Simulation summary

| compound | symmetry | system | theory | remark | result | expt. |
|---|---|---|---|---|---|---|
| NaMn₃Ru₄O₁₂ | Im3̄ | - | DFT-r2SCAN | - | magnetic moment per atom 0.90 μB per atom | - |
| ordered Ge₀.₅Si₂.₅N₄ | I4̄ | biaxial ε∥ = -1%, (110) plane | DFT (LDA) | doubtful | directionally averaged hole effective mass (harmonic mean) 1.336 m₀ | - |
| La₂MnFeO₆ | Fm3̄m | - | PET-OMat-S (machine-learned potential) | - | cell volume per atom 12.1 Å3/atom | - |
| BaMgTe4 | P21/c | - | DFT-PBE | - | density ρ 5.092 g/cm³; mean distance to the closest neighbouring atom 2.965 Å; a-axis length 8.075 Å; lattice parameter b 7.369 Å; unit-cell edge length c 7.458 Å; conventional unit cell angle β 99.03 deg | - |
| Ge₂Sn₂S₃Se | Cm | - | SevenNet-l3i5 (machine-learned potential) | - | Hill shear modulus 14.12 GPa; polycrystalline Young's modulus (Hill) 37.03 GPa; Poisson's ratio (Voigt–Reuss–Hill average) 0.311; longitudinal sound velocity vl (polycrystalline) 3.296 km/s; polycrystalline transverse sound velocity 1.725 km/s; θD from elastic constants 198.0 K | - |
| ZrTi2V2N5 | Immm | -0.5% biaxial strain in the (001) plane | DFT-PBE | - | N(E) within ~0.2 eV of EF 0.605 states/eV per atom; strain-induced change in total energy 0.855 meV atom⁻¹; half-trace of the in-plane stress tensor (compression negative) -2.734 GPa | - |
| CsK3Cl4 | R-3m | -0.8% uniaxial strain along [11-20] | DFT-PBE | - | directionally averaged hole effective mass (harmonic mean) 1.897 m₀; strain-induced change in total energy 0.155 meV atom⁻¹; uniaxial stress (+ tensile, − compressive) -0.138 GPa | - |
| ordered Mg₀.₄Zn₀.₆O | Imm2 | biaxial ε∥ = +1%, (001) plane | MACE-MPA-0 (machine-learned potential) | - | cell volume per atom 12.4 Å3/atom | - |
| K₆Mn₇O₁₄ | R3̄ | - | PBE+U | - | magnetic moment per atom 1.00 μB per atom | - |
| InGa₂PBi₂ | I4̄m2 | - | PET-OMAD-S (machine-learned potential) | - | cell volume per atom 29.1 Å3/atom | - |
| LaTe₂I₂ | - | 2D form, in the HfTe₂I₂ lattice | DFT-r2SCAN | - | CBM effective mass 1.47 m₀ | - |
| WMo₆C₇ | P6̄m2 | biaxial ε∥ = -0.8%, (112̄0) plane | DFT-r2SCAN | - | a-axis length 2.901 Å; unit-cell edge length c 19.61 Å; density ρ 9.736 g/cm³; mean distance to the closest neighbouring atom 2.183 Å; min. C–1NN distance 2.181 Å; d_max from C to its first coordination shell 2.193 Å | - |
| HfTaC₂ | P4/mmm | - | DFT-r2SCAN | - | E_f -0.98 eV/atom | - |
| ZnCu₂ | I4/mmm | biaxial ε∥ = +2%, (001) plane | revPBE | doubtful | strain-induced change in total energy 0.740 meV atom⁻¹ | - |
| HfZrSe4 | R-3m | at 6 GPa | LAK | - | N(E) within ~0.2 eV of EF 0.192 states/eV per atom | - |
| Pb₂TiTaO₆ | P4/mmm | - | DFT (LDA) | - | density ρ 9.951 g/cm³; mean distance to the closest neighbouring atom 2.114 Å; a-axis length 3.950 Å; unit-cell edge length c 7.907 Å; mean distance between the tantalum site and the 6 closest atoms 1.976 Å | - |
| NbWS₄ | - | 2D form | RPBE | doubtful: it includes the strain energy of another functional's geometry | E_f -0.85 eV/atom | - |
| Cu₃Al | P3̄m1 | at 2 GPa | EAM (force field) | - | cell volume per atom 12.7 Å3/atom | - |
| ordered Zn₀.₂₅Cd₀.₇₅Te | P4̄3m | - | DFT-r2SCAN | - | Poisson's ratio (Voigt–Reuss–Hill average) 0.328; longitudinal sound velocity vl (polycrystalline) 3.369 km/s; polycrystalline transverse sound velocity 1.703 km/s; θD from elastic constants 176.8 K | - |
| Pt₂ZnSn | F4̄3m | at 4 GPa | DFT-PBEsol | - | cell volume per atom 15.9 Å3/atom | - |
| In2CTe | R3m | +1% biaxial strain in the (0001) plane | PBEsol+D3(BJ) | - | N(E) within ~0.2 eV of EF 0.016 states/eV per atom | - |
| TiCu | P6̄m2 | biaxial ε∥ = -0.8%, (0001) plane | WC | - | N(E) within ~0.2 eV of EF 1.033 states/eV per atom; mean Fermi speed 3.019 10⁵ m/s | - |
| perovskite-type rubidium niobate | Amm2 | biaxial ε∥ = -1%, (001) plane | DFT-PBEsol | - | cell volume per atom 13.3 Å3/atom | unstrained RbNbO3 (Amm2): volume 13.63 Å³/atom (300 K, diffraction) |
| Gd3Cu8Al | P63/mmc | - | PBE+U | - | magnetic moment per atom 1.87 μB per atom | - |